Mo3 Nb1 S3 Se5 (space group Pm); r2SCAN+rVV10 (remark: doubtful: it includes the strain energy of another functional's geometry); formation energy -0.89 eV/atom
fluorite-type lutetium dihydride(1 1 1) surface (space group Fm-3m), film 8.7 angstroms in thickness; DFT-PBE; work function 3.03 eV
Al1 As1 Ga1 Sb1(11-20) surface (space group P3m1), film 6.2 angstroms in thickness; LAK (remark: doubtful: it includes the strain energy of another functional's geometry); surface energy 0.59 J/m2
Co1 Ge2 Ni1 Si2(11-20) surface (space group R3m), film 3.9 angstroms in thickness; DFT-PBEsol; work function 4.63 eV
BN, Ge substituting for N in a sheet, 1 in 16; optB86b-vdW (remark: doubtful: it includes the strain energy of another functional's geometry); substitution energy 7.99 eV
platinum diantimonide(10-10) surface (space group P-3m1), film 10.4 angstroms in thickness; DFT-r2SCAN (remark: doubtful: it includes the strain energy of another functional's geometry); surface energy 0.67 J/m2
Pd1 Se1 Te1 (space group P3m1), selenium-site chlorine, 1 out of 9; DFT (LDA); lattice constant a 3.873 Å; lattice constant c 4.866 Å; mean distance from the doped site to its 3 nearest neighbours 2.588 Å; change in volume per atom 0.446 %
C2 Si1 Zr1(11-20) surface (space group P3m1), film 8.3 angstroms in thickness; DFT-PBE (remark: doubtful: it includes the strain energy of another functional's geometry); surface energy 1.15 J/m2
Ga3 S1 Se2 (space group Cm), isolated sheet, 2L; PET-OMat-S+D3(BJ) (machine-learned potential); cleavage energy 0.29 J/m2
Br3 C4 I1 Y4, isolated sheet; DFT-PBEsol (remark: doubtful); work function 4.52 eV
rock-salt tin monoselenide(1 1 0) surface, film 8.4 angstroms in thickness; SCAN; ionization energy 4.68 eV; vs measured: SnSe (orthorhombic (GeS-type, Pnma)): ionisation energy = 4.92 eV ((100) face, XPS secondary cut-off)
protactinium dicarbide(0 0 1) surface (space group I4/mmm), film 12.2 angstroms in thickness; MACE-MPA-0 (machine-learned potential); surface energy 1.87 J/m2